Compound, Space group, System, Functional, Remark, Result, experiment
Ni5Ge, Cmmm, cell parameters taken from Ni5Si, r²SCAN, -, density of states within about 0.2 eV of the Fermi level 0.823 states/eV per atom; spin polarisation near the Fermi level -54.61 %; largest spin moment on one atom 0.461 μB, -
SrCa2SSe2, Immm, -, DD-RSH-CAM+SOC, -, calculated smallest direct gap 4.218 eV, -
SrZn2O3, Immm, biaxially strained by -3% in the (001) plane, GGA-PBEsol, -, volume 11.8 Å³ per atom, -
Hf2TaRu, P4/mmm, -, HISS, -, density of states within about 0.2 eV of the Fermi level 0.683 states/eV per atom; mean Fermi velocity 5.104 10⁵ m/s, -
AlB2-type ZrB2, P6/mmm, -, optPBE-vdW, -, volume 10.4 Å³ per atom, volume = 10.18 Å³/atom (diffraction)
KSe, P6_3/mmc, -, optPBE-vdW, -, energy of formation -1.02 eV per atom, -
NaLi2GaI4, I4/mmm, -, GGA-PBEsol, -, elastic Debye temperature 173.8 K, -
YIn4As5, I-4m2, -, r²SCAN, doubtful: two programs disagree under PBEsol, energy of formation -0.54 eV per atom, -
AgNi2Ga, P4/mmm, cell parameters taken from PdNi2Ga, r²SCAN, without LO-TO splitting, top optical phonon 266 cm⁻¹, -
wurtzite GaAs, P63mc, -1.5% biaxial strain in the (11-20) plane, PET-OMAD-S (machine-learned potential), -, "energy relative to the unstrained cell 4.062 meV/atom; mean in-plane stress, positive in tension -1.957 GPa", -
CdZnAlIn3O8, R3m, -, r²SCAN, doubtful, hole mass (harmonic mean over directions) 1.347 m_e, -
Zn2HfTiN4, P2/m, -, GGA-PBEsol, doubtful, mean electronic relative permittivity 11.77; long-wavelength refractive index (mean over directions) 3.431, -
InSbSe3, Cmc2_1, -, rVV10, -, lowest optical phonon at the zone centre (negative if imaginary) 27.07 cm⁻¹, -
CrWPt2, C2/m, -, HISS, -, density of states within about 0.4 eV of the Fermi level 0.374 states/eV per atom; spin polarisation near the Fermi level 2.69 %; largest spin moment on one atom 3.656 μB, -
Nb4Rh, I4/m, -, PET-OMat-S (machine-learned potential), -, volume 17.5 Å³ per atom, -
PdRh2Ga3, P4/mmm, -, GGA-PBEsol, -, lowest optical phonon at the zone centre (negative if imaginary) 65.90 cm⁻¹; resistivity from phonons at 300 K (in the basal plane) 30.95 μΩ cm; resistivity from phonons at 300 K (along c) 19.93 μΩ cm; electron-phonon coupling constant λ 0.576; electrons' mean free path at 300 K 6.499 nm, -
AsF4, P1, -, r2SCAN+D3(BJ), without LO-TO splitting, top optical phonon 746 cm⁻¹, -
Mo2Si, I4/mcm, -, GGA-PBEsol, -, lowest optical phonon at the zone centre (negative if imaginary) 142.1 cm⁻¹, -
CuNb2Sb3, P-4m2, +1.5% uniaxial strain parallel to [001], r²SCAN, without LO-TO splitting, top optical phonon 218 cm⁻¹, -
SnBi4S7, P-3m1, +1.2% uniaxial strain along [11-20], PBE0, -, calculated band gap 1.62 eV, -
AgHg2GaSe4, I-42m, -, LAK, -, calculated band gap 0.29 eV, -
BaBe2As2, I4/mmm, on the lattice of BaBe2P2, GGA-PBEsol, -, density of states within about 0.2 eV of the Fermi level 0.067 states/eV per atom, -
CuCNS, P6_3mc, biaxially strained by -1% in the (10-10) plane, MACE-MPA-0 (machine-learned potential), -, "energy relative to the unstrained cell 1.291 meV/atom; mean in-plane stress, positive in tension -1.146 GPa", -
B7PSb6, I-4m2, -, r²SCAN, -, density 5.813 g/cm³; mean distance to the nearest neighbour 2.219 Å; lattice constant a 3.640 Å; lattice constant c 36.11 Å; mean distance from the B site to its 4 nearest neighbours 2.232 Å, -
rock-salt RbH, Fm-3m, -, r²SCAN, -, volume 27.0 Å³ per atom, volume = 27.50 Å³/atom (diffraction)
L12 PtCo3, -, -, rSCAN, -, density of states within about 0.2 eV of the Fermi level 0.737 states/eV per atom; mean Fermi velocity 3.977 10⁵ m/s; spin polarisation near the Fermi level -73.56 %; largest spin moment on one atom 2.045 μB, -
In4Al3GaO12, P-1, -, SevenNet-0 (machine-learned potential), -, shear modulus (Hill average) 81.34 GPa; Young's modulus (Hill average) 210.8 GPa; Poisson's ratio (Hill average) 0.295; longitudinal speed of sound in a polycrystal 6.610 km/s; transverse speed of sound in a polycrystal 3.561 km/s; elastic Debye temperature 542.6 K, -
Sb2Se2Te, R3m, -2% uniaxial strain parallel to [0001], DFT-LDA, -, "energy relative to the unstrained cell 1.478 meV/atom; uniaxial stress, positive in tension -0.889 GPa", -
Zr3S3SeTe2, P31m, -, r2SCAN+D3(BJ), -, calculated smallest direct gap 0.916 eV, -
V2FePd5, I4/mmm, -, BEEF-vdW, -, net moment 0.47 μB per atom, -
Ta2W4Mo, R-3m, +1.6% uniaxial strain parallel to [0001], r²SCAN, -, "density of states within about 0.2 eV of the Fermi level 0.345 states/eV per atom; energy relative to the unstrained cell 2.977 meV/atom; uniaxial stress, positive in tension 3.660 GPa", -
InAl4P3As2, Imm2, biaxially strained by -1.2% in the (001) plane, HSE, without LO-TO splitting, top optical phonon 455 cm⁻¹, -